Computed values

titanium cobalt selenide Ti₆CoSe₂ [P31m, no. 157], neutral point defect Co_Ti (12-fold site), relative to the pure elements, supercell of 27 atoms / PBEsol / E_f 0.96 eV
intermetallic PtAg₂Cu₃ [R3m, no. 160], (112̄0) surface plane, 4.1 Å thick film / r2SCAN / electronic density of states near the Fermi level (within about 0.2 eV) 0.516 states/eV per atom
LuRhSn [P-62m], (10-10) surface, 19.5 Å film / HSE06 / calculated Eg 0.00 eV
magnesium scandium selenide MgSc₅Se₆ [C2/m, no. 12], (010) surface plane, 11.5 Å thick film / PBEsol / surface energy per unit area 0.92 J m⁻²
copper zinc arsenide CuZnAs [P6₃mc, no. 186], (112̄0) surface plane, 6.2 Å thick film / r2SCAN / avg. NN distance rNN 2.377 Å / slab thickness between the outermost nuclei 4.696 Å / shortest nearest-neighbor distance 2.343 Å
scandium indium aluminum nitride Sc₃InAl₂N₆ [C2/m, no. 12] / TASK / calculated largest gap near EF 2.117 eV / calculated E_LUMO − E_HOMO 2.117 eV
hafnium niobium chromium carbide Hf₂NbCr₂C₅ [R3m, no. 160], neutral point defect Hf_Nb, 40 atoms per supercell / r2SCAN / electronic density of states near the Fermi level (within about 0.4 eV) 0.283 states/eV per atom / spin polarization near the Fermi level 40.08 % / net spin magnetic moment per cell 15.32 μ_B / maximum site-projected spin moment 2.127 μ_B
Mg7ZnO8 [Cm], neutral O vacancy (site 2 of 8), 32-atom cell, from the pure elements / r2SCAN / E_f 5.85 eV
gallium aluminum antimonide GaAl₃Sb₄ [I4̄2m, no. 121], point defect Bi_Sb, substituted fraction x = 1/20 / r2SCAN / a-axis lattice constant 6.175 Å / c lattice constant 12.35 Å / average distance from the dopant site to its 4 nearest neighbors 2.729 Å / ΔV/V (per-atom volumes) 0.447 %
tetragonal BaTiO₃ [P4mm, no. 99], point defect Sr_Ba, substituted fraction x = 1/8 / r2SCAN+SOC (remark: doubtful: it includes the strain energy of another functional's geometry) / ΔE_sub -0.16 eV
CsCuO [I4/mmm] / r2SCAN / elastic stiffness constant C44 5.03 GPa / VRH Poisson's ratio 0.344 / longitudinal sound velocity vl (polycrystalline) 2.894 km/s / isotropic aggregate VS 1.413 km/s / elastic Debye temperature θD 162.7 K
intermetallic ZrTiMoPd [F4̄3m, no. 216], neutral point defect V_Mo, 32 atoms per supercell / r2SCAN / average outward relaxation of the first-neighbor shell around the defect -0.021 Å / largest host-atom relaxation distance 0.116 Å
MgMnP [P4/nmm], (100) surface, 3.7 Å film / r2SCAN+SOC / surface energy per unit area 1.05 J m⁻²
TiCoAl [I4mm], (100) surface, 5.6 Å film / PBEsol+SOC (remark: doubtful) / workfunction 3.92 eV
thallium copper selenide TlCuSe [P4/nmm, no. 129], isolated sheet, number of layers: 1 / LDA / calculated Eg 0.69 eV; vs experimental value: TlCuSe (P4/nmm): band gap = 0.56 eV (polycrystal, doped, Arrhenius fit of Hall carrier density)
intermetallic Sc₃NiAu₂ [P3̄m1, no. 164], (101̄0) surface plane, 8.0 Å thick film / HSE06 (remark: doubtful: it includes the strain energy of another functional's geometry) / surface energy per unit area 1.34 J m⁻²
strontium manganese silicide SrMnSi, film, in (100) orientation,, approximately 10 Å thick, indexed in the ordered unit cell, with Ba on the outermost Sr sites / r2SCAN / calculated Eg 0.00 eV
trigonal B1 Ga1 P2 [P3m1], Zn substituting for B (site 2 of 2), 1/8 substitution / MS0 (remark: doubtful: it includes the strain energy of another functional's geometry) / ΔE_sub 0.68 eV
Ga₃N₂P [P3m1, no. 156] / r2SCAN+D3(BJ)-ATM / formation energy from the elements -0.37 eV atom⁻¹
Zn4Ga5Al2 [C2/m], (001) surface, 12.1 Å film / LDA / workfunction 4.40 eV
rock-salt ZrC [Fm-3m], S substituting for C, 1 in 16 / PET-OMat-S (machine-learned potential) / ΔE_sub -1.37 eV
V2Ru3Ge2 [R3m], (11-20) surface, 4.1 Å film / HSE06 (remark: doubtful: it includes the strain energy of another functional's geometry) / surface energy per unit area 2.29 J m⁻²
Hf3Zr3PdSb2 [P31m], neutral Hf vacancy, 27-atom cell / r2SCAN+rVV10 / electronic density of states near the Fermi level (within about 0.4 eV) 0.715 states/eV per atom
lanthanum yttrium indium selenide La₂YIn₃Se₆ [C2/m, no. 12] / PET-OMAD-S (machine-learned potential) / Hill shear modulus 15.37 GPa / Young's modulus E in the Hill approximation 41.00 GPa / Γ-point frequency of the computational cell's topmost phonon branch 162.5 cm^-1 / formation energy referenced to the R3̄m phases of YInSe₂ and LaInSe₂ 3.197 meV atom⁻¹ / VRH Poisson's ratio 0.333 / longitudinal sound velocity vl (polycrystalline) 3.305 km/s